First-principles data

formula  symmetry  system  theory  remark  mean atomic volume [A^3/atom]  expt.
Ga₇N₃As₄  R3m, no. 160  -  PET-OMAD-S (machine-learned potential)  -  17  -
SnGeSi  P3̄m1, no. 164  -  HISS  -  25  -
NbWS₄  P2/m, no. 10  -  rev-vdW-DF2  -  19  -
Zr₄GaSi  I422, no. 97  at 6 GPa  r2SCAN  -  19  -
FeRhO₄  I4₁md, no. 109  -  HSE06  -  9  -
Y2SiCrO8  I-4  -  PET-MAD-S 1.6 (machine-learned potential)  -  11  -
PbMgS₂  P3m1, no. 156  at 2 GPa  AM05  -  28  -
Ca₂LaAgSe₄  Cmmm, no. 65  -  PET-OMAD-S (machine-learned potential)  -  25  -
CuCN₂  P6₃/mmc, no. 194  -  PBEsol  -  10  CuCN2 (Cmcm): volume 10.86 Å³/atom (diffraction)
C₂H₉N₄O₄As  Cc, no. 9  at 0.5 GPa  rVV10  -  9  -
CsCl-type SrTe  Pm-3m  at 2 GPa  TPSS  -  32  -
TaNbW2Se6Te2  P3m1  -  r2SCAN+rVV10  -  23  -
RhBO₃  R3̄c, no. 167  -  PET-OMat-S (machine-learned potential)  -  9  -
GaAlBP₃  Cm, no. 8  -  HSE03  -  17  -
rock-salt HgSe  Fm3̄m, no. 225  initial structure: rock salt  LDA  -  22  HgSe (F-43m): volume 27.98 Å³/atom (diffraction)
Heusler Ni₂CuSn  -  -  LDA  -  12  volume 13.05 Å³/atom (diffraction)
CoP₂  Pa3̄, no. 205  -  r2SCAN  -  13  -
ordered Nb₃As₀.₇₅P₀.₂₅  Fm3̄, no. 202  -  PET-MAD-S 1.6 (machine-learned potential)  -  17  -
Ca₂In  Cmcm, no. 63  at 4.5 GPa  PBEsol  doubtful: the cell's symmetry or starting geometry may have kept it from a lower structure  28  Ca2In (Pnma) at ambient pressure: volume 32.53 Å³/atom (diffraction)
Ru3AgCu4  P2/m  -  PET-OMat-S (machine-learned potential)  -  13  -
Zn3InFeO6  R3m  -  PET-OMat-S (machine-learned potential)  -  12  -
Sr₂CoBiO₆  I4/m, no. 87  -  PBEsol  -  13  -
V7Ru  I4/mmm  -1.5% uniaxial strain along [001]  SOGGA11  -  14  -
Mo2Al3  I4/mmm  -1.2% biaxial strain in the (001) plane  r2SCAN  -  15  -
AuPbSb  F4̄3m, no. 216  -  LDA  -  26  -
Ba3IrO5  Immm  -  MACE-MPA-0 (machine-learned potential)  -  17  -
Ni2Ge3Si  Aem2  at 3 GPa  MACE-MPA-0 (machine-learned potential)  -  14  -
TiIr  Pm-3m  at 8 GPa  r2SCAN  -  15  TiIr (P4/mmm) at ambient pressure: volume 15.21 Å³/atom (diffraction)
Ti₆NiIn  Pm3̄, no. 200  at 1.5 GPa  PBEsol  -  16  -
ordered Hf₀.₅Zr₀.₅Sb₀.₅P₀.₅  P6̄m2, no. 187  -  PET-MAD-S 1.6 (machine-learned potential)  -  21  -
monoclinic InNbO₄  -  uniaxial strain ∥ [100]: -0.8%  r2SCAN  -  12  unstrained InNbO4 (P2/c): volume 11.96 Å³/atom (diffraction)
ordered Ga₀.₃₇₅Al₀.₆₂₅P₀.₁₂₅As₀.₈₇₅  Pm, no. 6  -  GFN1-xTB (tight binding)  -  22  -